DFT results

- orthorhombic MgCd3SeTeS2 in Amm2: evGW@r2SCAN calculated band gap 2.21 eV
- monoclinic In4SSe in C2/m: HSE calculated band gap 0.00 eV
- tetragonal NiSn4 in I4/mmm: HSE calculated band gap 0.00 eV
- tetragonal Sc2PSe in P4/mmm: WC+SOC calculated band gap 0.00 eV
- monoclinic Na2LaYSe4 in P2/m: GGA-PBEsol calculated band gap 1.89 eV
- trigonal NaLiSnF6 in P312, same cell size and shape as NaLiTiF6: HSE calculated band gap 7.91 eV
- hexagonal MoTe2, uniaxial [0001] strain of -1%: rVV10 calculated band gap 0.63 eV; vs measured: unstrained MoTe2 (2H, P63/mmc): band gap 1.0 eV
- SrMg2AsSb in P3m1, on the lattice of CaMg2AsSb: LMBJ calculated band gap 1.39 eV
- orthorhombic Ni4AuCuSn2 in Amm2: GGA-PBEsol calculated band gap 0.00 eV
- tetragonal Sr4BaO5 in I4/mmm: PBEsol+D3(BJ) calculated band gap 1.93 eV
- cubic HfAuAgZn in F-43m: r²SCAN calculated band gap 0.00 eV
- rhombohedral CsKS in R-3m, same cell size and shape as CsRbS: HSE calculated band gap 2.86 eV
- Cd3BeSe4 in R3m: HSE12s calculated band gap 1.88 eV
- CdSn2ZnTe4 in C2/m: r²SCAN calculated band gap 0.00 eV
- monoclinic LaPd2PtAuAg in Cm: HSE calculated band gap 0.00 eV
- orthorhombic Cs2P2S5O in Imm2: HSE calculated band gap 3.74 eV
- rhombohedral TiNBr in R-3m: HSE06+D3(BJ) calculated band gap 1.37 eV
- rhombohedral Be2Zn3Se4Te in R3m, (11-20) biaxial strain, ε = -1%: r²SCAN calculated band gap 2.10 eV
- KNaLiP in R3m: GGA-PBEsol (remark: doubtful: the gap is so narrow that the bands may be crossed or inverted) calculated band gap 0.13 eV
- orthorhombic Co2MnNiB2 in Fmm2, applied [001]–[100] shear of +2.25%: HSE calculated band gap 0.00 eV
- Ba2PdO4 in Cmmm: vdW-DF3-opt1 (remark: doubtful: the gap is so narrow that the bands may be crossed or inverted) calculated band gap 0.05 eV
- monoclinic PtAu3 in C2/m, (001) biaxial strain, ε = -1.2%: HISS+SOC calculated band gap 0.00 eV
- monoclinic Ca3Ga2As4 in C2/c, same cell size and shape as Ca3Ga2P4: r2SCAN0 calculated band gap 2.14 eV
- Zr4P2SeS3 in Pm: HSE03+SOC calculated band gap 0.00 eV
- trigonal GeSiC in P3m1, external pressure of 12 GPa: HSE12s calculated band gap 0.00 eV
- cubic TaCo2In in Fm-3m: r2SCAN+rVV10 calculated band gap 0.00 eV
- orthorhombic KPS3 in Immm: HSE calculated band gap 2.74 eV
- 4H-Cu: HSE calculated band gap 0.00 eV; vs measured: Cu (Fm-3m): band gap 0 eV (a metal, no gap)
- Li2TeSeO6F2 in Cm: HSE06+D3(BJ) calculated band gap 4.88 eV
- orthorhombic BaAgO2 in Cmcm, same cell size and shape as BaRhO2: r2SCAN+D3(BJ) calculated band gap 0.00 eV
- orthorhombic TaNbNi in Fmmm: HSE calculated band gap 0.00 eV
- tetragonal TaRhAu2 in P4/mmm: HSE calculated band gap 0.00 eV